Simulation summary

crystal & symmetry & system & method & remark & result & lab value \\
\hline
complex between the products Al(CH3)2(NH2) and Si(CH3)(NH2)3 of the gas-phase reaction of Al(CH3)3 with Si(NH2)4 & - & singlet; second reactant: a molecular model of an amino group; surface modeled: silicon nitride & ωB97X-D3(BJ) & - & molar entropy at 298 K and 1 bar referenced to the isolated reactants -163.6 J/(mol K); d(Al–N) of the additional bond between the reactants 2.06 Å; Al-N Mayer bond order (extra bond between the reactants) 0.53; net Hirshfeld charge on the first reactant moiety -0.10 e & - \\
Mo(110) with 0.9 F per nm² on its terrace & - & etch step *MoOF2 + *F → MoOF3(g) (the Mo is an adatom, and takes F from the terrace), 1.12 nm² cell & rev-vdW-DF2//r2SCAN+rVV10 & not checked against measurements; a structure isn't fully relaxed; the open-shell product is less sure & energy change of reaction through to fully separated products 4.25 eV; E_des of the gaseous product 3.93 eV; E_des (from the most stable adsorbed form found) 4.14 eV & - \\
indium gallium zinc oxide & P2/m & substitutional N impurity at the O site adjacent to an O vacancy, with its cations ordered, in its lowest form at each charge & HSE06 & the pair may not be bound; the supercell may bias an open shell's anisotropy; it may have changed its form; not checked against measurements & formation energy relative to the unstrained crystal at -1.5% hydrostatic volume strain, charge +2, Fermi energy at the valence band edge 132 meV & - \\
2H-aluminium nitride & - & substitutional C impurity at the N site, charge +1, spin 1, about C1 symmetry, nucleus: Al with 3 N at 1.85 Å and 1 C at 2.15 Å, 2.15 Å from the atom with the most spin & DD-PBE0 on HSE06 geometries & - & ²⁷Al nuclear quadrupole coupling constant (NQCC) 18.4 MHz; site spin magnetisation (Voronoi-cell integration) 0.073 electrons & - \\
cyclo[CCCH2CHCHCHCH2CH]* → cyclo[CCCH2CHCHCCH2CH]* + H* on Rh(211) & - & - & r2SCAN+rVV10//rev-vdW-DF2 & the same calculation in rev-vdW-DF2 missed its lab check; the slab's lower magnetic state isn't used & activation barrier relative to the adsorbed reactant 0.98 eV & - \\
gaseous AlClBr2 & - & name: dibromochloroaluminium & CCSD(T)//ωB97X-D3(BJ) & not checked against measurements & electron affinity (vertical) 0.23 eV; adiabatic electron affinity (AEA) 1.46 eV; vertical detachment energy (VDE) of the anion 2.65 eV & - \\
bare (010) surface of NiSi (space group Pnma, b < a and b < c) & - & surface Ni atom (bonded to 4 Si, and to S of the adsorbate; 0.1 Å above the adsorbate-free surface's top heavy atom) beside reacted SOCl2 (split into OS (on Ni and Si) and 2 × Cl (on Si)), coverage 0.89 per nm² & RPBE ΔSCF on r2SCAN+rVV10 geometries & its lab check passed, but had no case like this; the thin slab distorts; the surface is metastable, as it has a lower form; its calibration, in a metal, may not carry over; other products may be lower & Ni 2p3/2 core-electron binding energy (CEBE) from EF on a scale anchored to one measured line 852.96 eV & - \\
gas-phase dissociation borazine → H5B3N3 (SMILES [B]1NBNBN1) + H & - & - & PBE0-D3(BJ)//ωB97X-D3(BJ) & not checked against measurements & bond dissociation energy (BDE) at 0 K 4.41 eV & - \\
bare W(110) & - & ordered monolayer of the phosphonic acid C4H11O3P (R-PO(OH)2 → RPO3H* + ½ H2, R = butyl), 4.72 molecules per nm², 1 per cell & optB88-vdW on rev-vdW-DF2 geometries & not checked against measurements & grafting energy per molecule from the vapour onto the ungrafted surface (favourable when negative) -3.31 eV & - \\
the gas-phase dissociative ionization e⁻ + SnF2(NH2)2 → SnF2(NH2)⁺ + NH2 + 2 e⁻ & - & - & ωB97M-V//ωB97X-D3(BJ) & not checked against measurements; a structure keeps a stray imaginary mode & thermodynamic energy threshold E_thr at 0 K 11.87 eV & - \\
Ge–H bond cleavage by H2O in the Ge(SiH3)2F–H cluster model of SiGe in aqueous solution & - & 3 further explicit waters, in pure water, associative path & LC-ωPBE-D3(BJ)/SMD//B3LYP-D4 & this method missed its lab check; ωB97M-V's barriers for Ge and SiGe are far above those from measured etch rates & activation free energy at 25 °C (largest rise from the reactants or any earlier minimum) 134.5 kJ mol⁻¹; log10 of the per-bond transition state theory rate in s⁻¹ at 25 °C in pure H2O -10.8 & - \\
pristine p(2×2)-reconstructed Si(100) with buckled dimers & - & N atom (bonded to 2 C and Si, and to Si of the surface; one of 2 alike) of intact adsorbed SiH(NMe2)3, coverage 0.85 per nm² & PBEsol ΔSCF on r2SCAN+rVV10 geometries & not checked against measurements; at best metastable, as a reacted form is lower & N 1s core-electron binding energy shift (ΔCEBE) from N attached to 2 C and one Si in gaseous (Me2N)3SiH 1.98 eV & - \\
amorphous Al2O3 film between (110)-oriented tungsten electrodes & - & O atom (bonded to 3 Al at 1.79 to 1.82 Å; 3.5 Å into the amorphous Al2O3 from the electrode's outer plane) in a stack & PBEsol ΔSCF on r2SCAN geometries & atoms' shifts narrowly missed their lab check; one small model of the interface; the stack has a lower, rebuilt form; the oxide's binding energies are probably too high & BE(O 1s) from the Fermi level after calibration against a single measured line 531.43 eV & - \\
gas-phase dissociative electron attachment e⁻ + Hf(NMe2)3(OEt) → Hf(NMe2)3⁻ + OEt & - & - & PBE0-D3(BJ)//ωB97X-D3(BJ) & not checked against measurements; a structure keeps a stray imaginary mode & thermodynamic energy threshold E_thr at 0 K 4.94 eV & - \\
gaseous GeH(OH)⁺ & - & doublet, cation of: hydrido(hydroxo)germanium & ωB97X-D3(BJ) & - & harmonic frequency 1 of 6 (lowest to highest) 505 1/cm; harmonic frequency 2 of 6 (lowest to highest) 565 1/cm; harmonic frequency 3 of 6 (lowest to highest) 780 1/cm; harmonic frequency 4 of 6 (lowest to highest) 854 1/cm; harmonic frequency 5 of 6 (lowest to highest) 1910 1/cm; harmonic frequency 6 of 6 (lowest to highest) 3802 1/cm & - \\
cobalt disilicide & Fm-3m & fluorite-type structure, in compression along [110], other stresses relaxed & r2SCAN & - & minimum phonon frequency over q-points commensurate with a small supercell at a compressive strain of 4% (excluding acoustic modes at Γ, imaginary given as negative) 2.41 THz & - \\
clean Si(001)-2×1, with one Sb atom just under the site & - & reaction SiH4(g) → SiH3* + H* (dissociative adsorption) at the two atoms of one dimer (bare Si and bare Si), 2.36 nm² cell & r2SCAN+rVV10 & its electronic state is in doubt & zero-point energy correction to the activation energy from the adsorbed state -0.02 eV; zero-point energy correction to the transition-state energy relative to the separated reactants 0.02 eV & - \\
LaNiSb & P6_3/mmc & - & r2SCAN & - & lattice parameter along the a axis 4.396 Å; cell length c 8.543 Å & a = 4.406, c = 8.396 Å (X-ray powder diffraction) \\
zincblende indium monoarsenide & - & substitutional F impurity at the As site, with the pure elements as reservoirs & r2SCAN+rVV10 with HSE06 band edges & a lower state may be missing; not checked against measurements & defect formation energy with EF halfway between the VBM and CBM -1.75 eV; lowest-formation-energy charge state at midgap 2 e & - \\
single Sc-for-Al substitution 2.5 Å deep in the Al/Sc-terminated Al3Sc(111) slab & - & - & r2SCAN+rVV10 on rescaled rev-vdW-DF2 geometries & the same calculation in rev-vdW-DF2 missed its lab check on pure metals & substitutional formation energy E_form (Sc supplied by solid scandium, Al removed to solid aluminum) 0.71 eV; impurity segregation energy, E(this site) − E(same site type 4.9 Å deep) -0.12 eV & - \\
ordered Hf0.5Zr0.5O2 & Pc & O interstitial, polar orthorhombic phase, Hf and Zr in alternate (001) planes, charge +1, spin 1/2, about C1 symmetry, nucleus: Hf with 7 O at 2.04 to 2.22 Å, 2.14 Å from the atom with the most spin & HSE06 & this charge is never the stable one & site spin magnetisation (Voronoi-cell integration) -0.003 electrons; d-projected spin magnetization within the atom's PAW sphere -0.004 electrons & - \\
clean c-TaN(100) with a distorted structure & - & surface Ta atom (bonded to 5 N, and to O of the adsorbate; 0.6 Å below the adsorbate-free surface's top heavy atom) beside intact adsorbed H2O2, coverage 0.65 per nm² & PBEsol ΔSCF on r2SCAN+rVV10 geometries & its lab check passed, but had no case like this; the thin slab distorts; the surface is metastable, as it has a lower form; the slab is probably too thin, so it may be 0.4 eV off; at best metastable, as a reacted form is lower & ΔBE(Ta 4f7/2) vs. the substrate peak -0.18 eV & - \\
gas-phase reaction Si(CH3)2(N(CH3)2)2 + SiH(OSiH3)3 → Si(CH3)2(N(CH3)2)(Si(OSiH3)3) + HN(CH3)2 & - & second reactant: a molecular model of a hydride; surface modeled: silica & ωB97M-V//ωB97X-D3(BJ) & - & Eckart tunnelling correction κ for the highest-energy TS at 100 °C 1; Eckart tunnelling correction κ for the highest-energy TS at 200 °C 1; Eckart tunnelling correction κ for the highest-energy TS at 300 °C 1; Eckart tunnelling correction κ for the highest-energy TS at 400 °C 1 & - \\
additional gallium atom in the amorphous W2N matrix & - & relaxed from the largest voids, mean over sites & PBEsol on r2SCAN geometries & not checked against measurements; a learned potential made the glass; the glass settled further at some sites & heat of solution relative to bulk Ga 0.11 eV & - \\